Computed values

When α-NaFeO2-type SrHfN2 (space group R-3m) is calculated with hybrid DFT (HSE06), the volume per atom is 14 Å3/atom.
When cubic Au3Ga (space group Pm-3m, #221) is calculated with HSE03, the volume per atom is 17 Å3/atom.
When rhombohedral In4NAs2Sb (space group R3m, #160) is calculated with DFT-LDA, the volume per atom is 26 Å3/atom.
We ran DFT (PBEsol) on tetragonal Sr2HFCl2 (space group P-4m2, #115) and found that its volume per atom is 19 Å3/atom.
When LiClF4 (space group I-4) is calculated with DFT (r2SCAN), the volume per atom is 14 Å3/atom.
We ran DFT (PBEsol) on hexagonal dilithium peroxide (space group P6_3/mmc, #194) (-1% strain applied along the [11-20] axis) and found that its volume per atom is 8 Å3/atom. Experiment gives unstrained LiO (P63/mmc) a volume of 8.47 Å³/atom (diffraction).
When Zr3C2 (space group P-3m1) is calculated with DFT-LDA, the volume per atom is 15 Å3/atom.
We ran DFT (PBEsol) on Cu2MnZrS4 (space group Fmm2) and found that its volume per atom is 19 Å3/atom.
When Pd4Pt (space group Fmmm) is calculated with DFT (r2SCAN), the volume per atom is 15 Å3/atom.
We ran DFT-LDA on zinc-blende magnesium selenide and found that its volume per atom is 25 Å3/atom.
When cubic YGa3 (space group Pm-3m, #221) is calculated with SCAN, the volume per atom is 19 Å3/atom.
When trigonal CaAu2AgZn2 (space group P-3m1, #164) is calculated with MACE-MPA-0 (machine-learned potential), the volume per atom is 20 Å3/atom.
When PdAuO2 (space group C2/m) is calculated with DFT (PBEsol), the volume per atom is 14 Å3/atom.
When trigonal AGS (space group P3m1, #156) is calculated with PET-OMat-S (machine-learned potential), the volume per atom is 19 Å3/atom. Measurements on AgGaS2 (I-42d) find a volume of 21.30 Å³/atom (diffraction).
We ran DFT (PBEsol) on tetragonal Sr2CuZnO4 (space group P4/mmm, #123) (biaxially strained by -1% in the (001) plane) and found that its volume per atom is 15 Å3/atom.
We ran GFN1-xTB (tight binding) on rhombohedral VTiCN (space group R3m, #160) (under an applied pressure of 5 GPa) and found that its volume per atom is 9 Å3/atom.
When orthorhombic ordered Cd0.25Zn0.75Te (space group Amm2, #38) is calculated with PET-MAD-S 1.6 (machine-learned potential), the volume per atom is 30 Å3/atom.
When Li5TlO4 (space group P2/m) is calculated with WC, the volume per atom is 10 Å3/atom. In the lab, Li5TlO4 (P42/nmc) shows a volume of 10.34 Å³/atom (diffraction).
When orthorhombic ordered RbTa0.5Nb0.5S3 (space group Imm2, #44) is calculated with hybrid DFT (HSE06) (remark: doubtful: the cells may differ in a second way, such as a distortion that only some of them made, so their differences needn't come from the stated change), the volume per atom is 28 Å3/atom.
When Ti3ZnAl2 (space group P4/mmm) is calculated with hybrid DFT (HSE06), the volume per atom is 16 Å3/atom.
When tetragonal perovskite lead titanium oxide is calculated with DFT-LDA (remark: doubtful: it relaxed to a cell whose proportions differ from the given one's by over 8%), the volume per atom is 12 Å3/atom. Experimentally, it has a volume of 12.62 Å³/atom (298 K, diffraction).
When double perovskite La2FeCoO6 (space group R-3, #148) is calculated with hybrid DFT (HSE06), the volume per atom is 11 Å3/atom.
When trigonal Ge3SSeTe4 (space group P3m1, #156) is calculated with BEEF-vdW (remark: doubtful: it relaxed to a cell whose proportions differ from the given one's by over 8%), the volume per atom is 29 Å3/atom.
We ran DFT (r2SCAN) on trigonal MgZn5S4Se2 (space group P3m1, #156) (biaxially strained by +2% in the (0001) plane) and found that its volume per atom is 22 Å3/atom.